DFT results

Compound & Space group & Case & expt. & Functional & Remark & Average volume per atom [Å³/atom] \\
\hline
L12 TiPd$_{3}$ & Pm$\bar{3}$m, No. 221 & - & volume = 13.94 Å³/atom (diffraction) & DFT-LDA & - & 14.1 \\
NbC & F$\bar{4}$3m, No. 216 & - & NbC (Fm-3m): volume = 11.16 Å³/atom (diffraction) & DFT (PBEsol) & - & 13.8 \\
Pd$_{3}$Sn & P$\bar{6}$m2, No. 187 & - & Pd3Sn (Pm-3m): volume = 15.71 Å³/atom (diffraction) & DFT-LDA & - & 16.2 \\
InGa$_{2}$P$_{3}$ & R3, No. 146 & at 3 GPa & - & GFN1-xTB (tight binding) & - & 22.6 \\
Sr$_{14}$Fe$_{3}$As$_{12}$ & R3, No. 146 & - & - & DFT (PBE) & - & 29.2 \\
Mg$_{7}$Mn & Fm$\bar{3}$m, No. 225 & - & - & MACE-MPA-0 (machine-learned potential) & not the ground state & 21.5 \\
SnSi$_{3}$ & R3m, No. 160 & - & - & DFT (PBEsol) & - & 23.3 \\
Ca5V4NiO15 & P-3m1 & - & - & PBE+U & - & 11.6 \\
NbZrCN & P4/mmm, No. 123 & at 4 GPa & - & DFT (PBEsol) & - & 11.2 \\
AlSb & Pa$\bar{3}$, No. 205 & - & AlSb (F-43m): volume = 28.86 Å³/atom (diffraction) & DFT (PBEsol) & - & 26.6 \\
NiAs-type BiPt & - & - & volume = 22.13 Å³/atom (diffraction) & DFT (PBE) & - & 23.6 \\
GeSiBi$_{2}$Cl$_{2}$ & Pmm2, No. 25 & - & - & r²SCAN+D3(BJ) & - & 30.6 \\
cubic perovskite KNbO$_{3}$ & - & -1% biaxial strain in the (001) plane & unstrained KNbO3 (P4mm): volume = 12.98 Å³/atom (diffraction) & DFT (PBEsol) & - & 12.5 \\
Mo$_{4}$SSe$_{7}$ & Cm, No. 8 & - & - & vdW-DF & - & 23.0 \\
SnMgTe2 & P-6m2 & - & - & rev-vdW-DF2 & - & 39.7 \\
WCl$_{6}$ & Im$\bar{3}$m, No. 229 & +0.5% biaxial strain in the (001) plane & unstrained WCl6 (R-3): volume = 25.50 Å³/atom (diffraction) & r²SCAN+rVV10 & - & 34.3 \\